Benchmark for NaYNiWO6 (P21)

Volume. Calculations give 11.33 Å³/atom with r2SCAN+U and 11.26 Å³/atom with DFT-r2SCAN. In the lab it is 11.32 Å³/atom (300 K, diffraction).

Néel temperature. Calculations give 12 K with r2SCAN+U. Experiment gives 21 K (double perovskite, incommensurate sinusoidal spin order).